Calculated properties

Crystal	Symmetry	System	measured	Functional	Remark	Result
CdHgSTe	P3m1, #156	-	-	r²SCAN+D3(BJ)	-	volume 29.8 Å³ per atom
ordered Cs$_{0.5}$K$_{1.5}$Se$_{3}$	Cm, #8	using the CsRb$_{3}$Se$_{6}$ cell parameters	-	HSE06@PBE	doubtful: the step to a band edge, which was taken from another method's bands, may not hold here	theoretical band gap 1.42 eV
SnWO$_{5}$	Amm2, #38	-	-	PET-OMat-S (machine-learned potential)	without LO-TO splitting	highest zone-center phonon 862 cm⁻¹
S (sulfur)	P3$_{2}$21, #154	1 GPa	S (Fddd) at ambient pressure: volume 25.76 Å³/atom (298 K, diffraction)	PET-OMat-S+D3(BJ) (machine-learned potential)	-	volume 21.4 Å³ per atom